Computed values

Task: estimate the GW (G0W0 from PBE) result for carobbiite (KF).
Answer: calculated band gap 9.5 eV
In the lab, it shows a band gap of 10.7 eV (rocksalt).

Q: What does r²SCAN+rVV10 give for Ga2AlN3 in P3m1 (P3m1-type order, 17% pairs of dissimilar atoms) (remark: doubtful: it includes the strain energy of another functional's geometry)?
A: The energy of formation is -1.1 eV/atom.

Task: estimate the HSEsol result for ordered Sn0.375Si0.625 in Cmm2.
Answer: calculated band gap 0.2 eV

Task: estimate the r2SCAN result for a two-dimensional crystal of VCrI6.
Answer: ionization energy 5.8 eV

Q: What does rev-vdW-DF2 give for Cd2Ga2O5 in P-3m1 (at 2 GPa)?
A: The volume is 12 Å³/atom.

Task: estimate the LAK result for W2MoO9 in Cmmm (remark: doubtful: it includes the strain energy of another functional's geometry).
Answer: energy of formation -2.3 eV/atom

Q: What does PBEsol give for BaBrI in F-43m (at 8 GPa)?
A: The lattice constant a is 7.407 Å, the density is 5.624 g/cm³, the mean distance to the nearest neighbour is 3.208 Å, the shortest distance from I to its first shell of neighbours is 3.208 Å, the longest distance from I to its first shell of neighbours is 3.208 Å and the change in volume is -18.45 %.
As measured, BaBrI (Pnma) has a density of 5.2 g/cm³ (single crystal, Eu-doped).

Q: What does PBEsol give for La3YN in Pm-3m?
A: The bulk modulus is 56 GPa.

Q: What does PET-OMAD-S+D3(BJ) (machine-learned potential) give for CdZnCl4 in C2/m?
A: The volume is 22 Å³/atom.

Task: estimate the HSE06 result for a two-dimensional crystal of BiScSTe2 (biaxial in-plane strain ε = +3%) (remark: doubtful: the step to a band edge, which was taken from another method's bands, may not hold here).
Answer: calculated band gap 1.4 eV

Task: estimate the r2SCAN result for Tl2Pb2CuO6 in I4/mmm (at 7.5 GPa).
Answer: volume 14 Å³/atom

Q: What does rev-vdW-DF2 give for GaBNP in P3m1?
A: The density is 3.914 g/cm³, the mean distance to the nearest neighbour is 2.045 Å, the lattice constant a is 2.593 Å, the lattice constant c is 9.141 Å and the mean distance from the Ga site to its 9 nearest neighbours is 2.651 Å.

Task: estimate the LDA result for Sc3BSn in Pm-3m (lattice parameters set to Sc3BPb values).
Answer: bulk modulus 89 GPa

Task: estimate the r2SCAN result for cubic BaFeO3 in Pm-3m (FM ordering).
Answer: net moment 0.8 μB/atom
In experiments on BaFeO3 (cubic perovskite, Pm-3m), the saturation moment per atom is 0.7 μB (powder, in a saturating field, magnetisation).

Q: What does PET-OMat-S (machine-learned potential) give for ordered Mg0.5Zn0.5O in P3m1 ((0001) plane strained biaxially by +2%, remaining dimensions unchanged)?
A: The energy relative to the unstrained cell is 8.421 meV/atom and the mean in-plane stress, positive in tension is 5.281 GPa.

Q: What does PBEsol give for ZrO2 in P42/nmc (remark: doubtful)?
A: The hole mass (harmonic mean over directions) is 1.579 m_e.